HSEsol predicts that Ni3Ti-type Pd3Hf has a formation energy of -1.0 eV per atom. Experiment gives Pd3Hf (P63/mmc) a formation enthalpy of -354 kJ/mol (powder, direct synthesis calorimetry).
BEEF-vdW predicts that BaGa4Se7 in Pc has a formation energy of -0.9 eV per atom.